Simulation summary

YTiVIr$_2$ [F222] by DFT-r2SCAN -> average volume per atom 18.5 A^3/atom
CsAuClF$_2$ [C2/m] by DFT-HSE06 (remark: doubtful: it relaxed to a cell whose proportions differ from the given one's by over 8%) -> average volume per atom 29.8 A^3/atom
LaOsGe3 [I4mm] by r2SCAN+D3(BJ) -> average volume per atom 19.9 A^3/atom
SnTe$_5$ [Cmcm] by rev-vdW-DF2 -> average volume per atom 33.9 A^3/atom
LaAu$_2$Ge$_2$ [Fmmm] by DFT-r2SCAN -> average volume per atom 21.0 A^3/atom
BaCuSi [P-6m2] by r2SCAN+SOC -> average volume per atom 25.1 A^3/atom
Pt$_{10}$GeSi$_4$ [C2/m] by DFT-r2SCAN -> average volume per atom 15.7 A^3/atom
TiRh$_3$ [Pm-3m] by optPBE-vdW -> average volume per atom 14.3 A^3/atom; vs expt.: volume = 13.96 Å³/atom (diffraction)
WVS₄ [Pmma, orthorhombic] by rev-vdW-DF2 -> average volume per atom 17.5 A^3/atom
HfPd$_2$Si$_2$ [I4/mmm] by DFT-PBEsol -> average volume per atom 15.4 A^3/atom
InGaAl4N2P4 [Cm] by MACE-MPA-0 (machine-learned potential) -> average volume per atom 17.7 A^3/atom
Li$_2$BaP$_2$ [Fmmm] by DFT (LDA) -> average volume per atom 18.7 A^3/atom
In$_5$GaAl$_2$N$_4$P$_4$ [Pm] by PET-OMAD-S (machine-learned potential) -> average volume per atom 18.3 A^3/atom
CsCl-type ScAl by DFT-r2SCAN -> average volume per atom 19.2 A^3/atom
YSnSi [Fdd2] by DFT-HSE06 -> average volume per atom 24.0 A^3/atom
CaLa$_2$HfO$_6$ [P2$_1$/c] by DFT-PBEsol -> average volume per atom 14.2 A^3/atom
In2Pd4SnSbBi2 [Cm] by SOGGA -> average volume per atom 21.8 A^3/atom
Cd$_4$Hg$_4$TeS$_7$ [P1] by DFT-PBEsol -> average volume per atom 26.2 A^3/atom
Cs$_3$RbPd$_2$H$_8$ [P-4] by DFT-PBEsol -> average volume per atom 22.5 A^3/atom
Ce$_2$U$_2$B$_3$C$_5$ [Pmm2] by DFT-r2SCAN -> average volume per atom 12.3 A^3/atom
Pt5Ag6 [C2/m] by DFT-PBEsol -> average volume per atom 15.8 A^3/atom
In2Ga2SSe3 [Pm] by PBEsol+D3(BJ) -> average volume per atom 25.0 A^3/atom
Ni4SnGeS8 [F-43m] by DFT-r2SCAN -> average volume per atom 17.4 A^3/atom
La$_2$Ni$_3$Au$_4$ [Fmmm] by MACE-MPA-0 (machine-learned potential) -> average volume per atom 18.8 A^3/atom
Ti$_4$Pt$_5$Zn [P4/mmm] by DFT-r2SCAN -> average volume per atom 15.0 A^3/atom
HfGeO4 [P4/nbm] by r2SCAN+D3(BJ)-ATM -> average volume per atom 10.1 A^3/atom; vs expt.: HfGeO4 (I41/a): volume = 10.34 Å³/atom (diffraction)
LaB$_8$ [P6/mmm] by MS2 -> average volume per atom 15.2 A^3/atom
WCoGe [P-62m] by DFT-PBEsol -> average volume per atom 13.1 A^3/atom
Ti$_2$Co$_8$CuNi [P-4m2] by DFT-r2SCAN (remark: doubtful) -> average volume per atom 11.9 A^3/atom
NaAgGa$_2$Se$_4$ [I-4] by DFT-r2SCAN -> average volume per atom 25.8 A^3/atom
Zr$_2$TaGe$_2$ [P4/mbm] by DFT-PBEsol -> average volume per atom 17.9 A^3/atom
Ca3Ag6SnSi5 [Fmm2] by DFT-PBEsol -> average volume per atom 19.4 A^3/atom